Simulation summary

Compound & Symmetry & Case & Theory & Remark & Result & observed \\
\hline
NiPt & Amm2 & +1% uniaxial strain along [001], other dimensions held & MS2 & - & DOS within ~0.2 eV of E$_{F}$ 0.594 states/eV per atom; spin polarization around the Fermi energy -39.48 %; max. atomic spin moment m$_{s}$ 1.122 Bohr magnetons & unstrained Ni0.5Pt0.5 (alloy, Fm-3m): ordered moment = 0.28 μB (for Ni, magnetic diffuse neutron scattering) \\
cubic InNiPtMg & F$\bar{4}$3m, no. 216 & +2% uniaxial strain along [111], other dimensions held & optB88-vdW & - & DOS within ~0.2 eV of E$_{F}$ 0.536 states/eV per atom; mean Fermi velocity ⟨v$_{F}$⟩ 6.537 10⁵ m/s; strain-induced change in total energy 4.100 meV atom⁻¹; tension-positive uniaxial stress 3.859 GPa & - \\
FeCo4Ni & P6/mmm & on the lattice of FeCo4Pt & PBEsol & - & DOS within ~0.2 eV of E$_{F}$ 0.868 states/eV per atom; spin polarization around the Fermi energy -65.44 %; max. atomic spin moment m$_{s}$ 2.656 Bohr magnetons; element-resolved orbital moment for the most magnetic element 0.058 Bohr magnetons & - \\
hexagonal Pb$_{8}$Co & P$\bar{6}$2m, no. 189 & - & vdW-DF3-opt2 & - & DOS within ~0.2 eV of E$_{F}$ 0.571 states/eV per atom & - \\
TiRh & P4/mmm & - & HSE12s & doubtful: the average over energy may be far from the value at the Fermi level itself, and can even change the other way & DOS within ~0.2 eV of E$_{F}$ 0.780 states/eV per atom & - \\
tetragonal W$_{2}$Ni$_{2}$Si$_{3}$Ge & P4mm, no. 99 & - & HSE06 & - & DOS within ~0.2 eV of E$_{F}$ 0.486 states/eV per atom & - \\
SiTe2 & I4/mcm & at 3 GPa & PBEsol & - & DOS within ~0.2 eV of E$_{F}$ 0.529 states/eV per atom & - \\
Ti3Ru2Fe & P4/mmm & at 12 GPa & PBEsol & - & DOS within ~0.2 eV of E$_{F}$ 0.322 states/eV per atom & - \\
rhombohedral V$_{6}$NO & R$\bar{3}$, no. 148 & - & r2SCAN+rVV10 & - & DOS within ~0.2 eV of E$_{F}$ 0.793 states/eV per atom & - \\
tetragonal PtPd$_{4}$Mg$_{5}$ & P4/mmm, no. 123 & - & rVV10 & doubtful & DOS within ~0.2 eV of E$_{F}$ 0.278 states/eV per atom & - \\
tetragonal MoV$_{2}$Si$_{2}$ & P4/mbm, no. 127 & on the lattice of Ta2MoSi2 & r2SCAN & - & DOS within ~0.2 eV of E$_{F}$ 0.843 states/eV per atom; arithmetic mean of the Voigt and Reuss shear moduli 84.78 GPa; VRH Young's modulus 206.2 GPa; stiffness matrix element C11 274.4 GPa; stiffness matrix element C12 102.8 GPa; stiffness matrix element C13 57.42 GPa & - \\
tetragonal Al$_{4}$SnRhSc & P4/mmm, no. 123 & -0.5% biaxial strain in the (100) plane & HSE06 & - & DOS within ~0.2 eV of E$_{F}$ 0.251 states/eV per atom; strain-induced change in total energy 0.617 meV atom⁻¹; average in-plane stress (σ$_{xx}$ + σ$_{yy}$)/2 (tensile > 0) -1.138 GPa & - \\
cubic Pb$_{3}$GeO & Pm$\bar{3}$m, no. 221 & on the lattice of Pb3SiO & PBEsol & - & DOS within ~0.2 eV of E$_{F}$ 0.213 states/eV per atom & - \\
cubic InMo$_{4}$Ti & F$\bar{4}$3m, no. 216 & - & HSE06 & - & DOS within ~0.2 eV of E$_{F}$ 0.636 states/eV per atom & - \\
tetragonal Ti$_{8}$Ge & I4/mmm, no. 139 & - & BLYP & - & DOS within ~0.2 eV of E$_{F}$ 1.228 states/eV per atom & - \\
HfTi2Se6 & C2/m & -2.4% biaxial strain in the (001) plane & v2-sregTM & - & DOS within ~0.2 eV of E$_{F}$ 0.106 states/eV per atom & - \\
tetragonal YB$_{2}$C$_{2}$ & P4/mbm, no. 127 & - & PBEsol & - & DOS within ~0.2 eV of E$_{F}$ 0.176 states/eV per atom & - \\
orthorhombic Ni$_{4}$Au & Immm, no. 71 & - & PBEsol & - & DOS within ~0.2 eV of E$_{F}$ 1.665 states/eV per atom; spin polarization around the Fermi energy -77.01 %; max. atomic spin moment m$_{s}$ 0.613 Bohr magnetons & - \\
tetragonal Al$_{3}$MoTi$_{2}$Sc$_{2}$ & I$\bar{4}$m2, no. 119 & - & HSE06 & - & DOS within ~0.2 eV of E$_{F}$ 0.447 states/eV per atom & - \\
rhombohedral SnAg$_{4}$ & R$\bar{3}$m, no. 166 & - & r2SCAN & - & DOS within ~0.2 eV of E$_{F}$ 0.297 states/eV per atom; arithmetic mean of the Voigt and Reuss shear moduli 25.35 GPa; VRH Young's modulus 69.07 GPa; stiffness matrix element C11 127.8 GPa; stiffness matrix element C12 63.55 GPa; stiffness matrix element C13 60.25 GPa & - \\
rhombohedral MnCsF$_{6}$ & R$\bar{3}$m, no. 166 & on the lattice of CsReF6 & mTASK & doubtful: the average over energy may be far from the value at the Fermi level itself, and can even change the other way & DOS within ~0.2 eV of E$_{F}$ 0.940 states/eV per atom & - \\
monoclinic Ti$_{2}$CN & C2/m, no. 12 & +3% uniaxial strain along [100] & PBEsol & - & DOS within ~0.2 eV of E$_{F}$ 0.326 states/eV per atom; strain-induced change in total energy 12.04 meV atom⁻¹; tension-positive uniaxial stress 13.91 GPa & - \\
monoclinic InWOCl$_{4}$ & C2/m, no. 12 & on the lattice of WInOBr4 & LDA & doubtful: the average over energy may be far from the value at the Fermi level itself, and can even change the other way & DOS within ~0.2 eV of E$_{F}$ 0.734 states/eV per atom & - \\
rhombohedral ReKBr$_{6}$ & R$\bar{3}$, no. 148 & -2% biaxial strain in the (0001) plane & PBEsol & - & DOS within ~0.2 eV of E$_{F}$ 0.531 states/eV per atom; spin polarization around the Fermi energy 99.67 %; max. atomic spin moment m$_{s}$ 1.440 Bohr magnetons; strain-induced change in total energy 2.773 meV atom⁻¹; average in-plane stress (σ$_{xx}$ + σ$_{yy}$)/2 (tensile > 0) -0.618 GPa & - \\